La2NiPdO6 [P21/c] by r²SCAN -> largest atomic moment 1.48 μB, magnetisation 0.00 T, lead of parallel spins over the best other order -28.8 meV per magnetic atom
V3As4O15 [P1] by r²SCAN+U -> density 3.77 g/cm³, energy above competing phases 43 meV/atom
cubic perovskite barium zirconate by HSE06 -> calculated band gap 4.69 eV; vs measured: band gap = 5.3 eV (cubic perovskite)
K3Nb3O6(BO3)2 [P31m] by r²SCAN -> volume 13.3 Å³ per atom; vs measured: volume = 13.16 Å³/atom (diffraction)
MgTe (magnesium telluride) [Pm-3n] by PBE -> volume 42.7 Å³ per atom; vs measured: MgTe (P63mc): volume = 33.00 Å³/atom (diffraction)
Ba2Sr2Nb2O9 [P-3] by r²SCANh -> calculated least direct gap 5.18 eV, density 5.35 g/cm³, energy above competing phases -2 meV/atom
ThTc2Si2 [I4/mmm] by PBE -> volume 17.9 Å³ per atom
Cs2TeO3 (cesium tellurite) [P3m1] by r²SCANh -> formation energy -1.51 eV per atom
delafossite AgLuO2 [R-3m] by PBE -> density 8.14 g/cm³, energy above competing phases -8 meV/atom, cohesive energy 5.48 eV/atom
NaLiAu2S4 [C2/m] by HSE06 -> calculated least direct gap 1.96 eV, density 5.37 g/cm³, energy above competing phases 50 meV/atom
inverse weberite Fe2F5·2H2O by r²SCAN+U (remark: the magnetic order is undecided) -> magnetic moment 0.00 μB per atom; vs measured: saturation moment per atom = 0.0923 μB
CoO2 (cobalt dioxide) [I4/m] by r²SCAN+rVV10 -> largest atomic moment 0.66 μB, magnetisation 0.00 T, lead of parallel spins over the best other order -2.6 meV per magnetic atom
TmScTeS2 [Pmmn] by r²SCAN -> volume 27.0 Å³ per atom
beta-mercurous molybdate by r²SCAN+rVV10 -> calculated band gap 2.12 eV
MnNi [C2/m] by r²SCAN+rVV10 -> largest atomic moment 3.37 μB, magnetisation 0.00 T, size of the spin polarisation at Fermi level 0.0 %, lead of parallel spins over the best other order -233 meV per magnetic atom
Nb2BN [Cmcm] by PBE -> density 7.86 g/cm³, energy above competing phases 17 meV/atom, cohesive energy 7.33 eV/atom, states at Fermi level 0.28 per eV per atom; vs measured: density = 7.85 g/cm³ (orthorhombic, powder, X-ray density, nitrogen-deficient Nb2BN(1-x), X-ray diffraction)
SrLu2O4 (strontium lutetium oxide) [P2/m] by r²SCAN -> volume 16.2 Å³ per atom
chalcopyrite lithium gallium telluride [I-42d] by DD-r²SCANH with spin-orbit coupling -> excess of the least direct gap over the band gap by DD-r2SCANH 0.25 eV
Tm2TeO6 [P-31m] by r²SCAN+rVV10 -> density 7.11 g/cm³, energy above competing phases 325 meV/atom
W2B (ditungsten boride) [I4/mcm] by PBE -> magnetic moment 0.00 μB per atom
Na4CoO4 [Cmcm] by r²SCAN -> calculated least direct gap 1.65 eV
Cu2Hg2S3 [C2] by r²SCAN -> magnetic moment 0.00 μB per atom
BaInS2Cl [Pmc21] by r²SCAN+rVV10 -> formation energy -1.79 eV per atom
Lu3GaO6 [R3] by HSE06 -> calculated least direct gap 5.70 eV, density 9.13 g/cm³
delafossite cuprous ferrite by r²SCAN+U+rVV10 -> largest atomic moment 3.98 μB, magnetisation 0.00 T, lead of parallel spins over the best other order -10 meV per magnetic atom; vs measured: ordered moment = 4.4 μB (delafosite, for Fe), saturation moment per atom = 1.25 μB (delafossite, rhombohedral, powder, in a saturating field, 8 K, pulsed-field magnetization)
RbCoF4 [P4/mmm] by r²SCAN+U -> volume 15.7 Å³ per atom
RbPbBrCl2 [P4/mbm] by HSE06 -> calculated least direct gap 2.65 eV
YIn [P4/mmm] by r²SCAN -> volume 26.4 Å³ per atom; vs measured: YIn (Pm-3m): volume = 27.65 Å³/atom (diffraction)
MnPoBr6 [P-31c] by r²SCAN+U+rVV10 (remark: the magnetic order is undecided) -> largest atomic moment 4.55 μB, magnetisation 0.00 T, lead of parallel spins over the best other order 0.0 meV per magnetic atom
Th3CoNi2Ga3 [P-62m] by r²SCAN -> density 10.56 g/cm³, energy above competing phases 13 meV/atom, cohesive energy 5.06 eV/atom, states at Fermi level 0.71 per eV per atom
Rb2CuInI6 [P21/c] by r²SCAN+rVV10 -> volume 37.4 Å³ per atom
As2O3 [P21/c] by PBE -> formation energy -1.20 eV per atom; vs measured: As4O6 (cubic, senarmontite type, Fd-3m): formation enthalpy = -312.8 kcal/mol, or -1.356 eV/atom (298 K)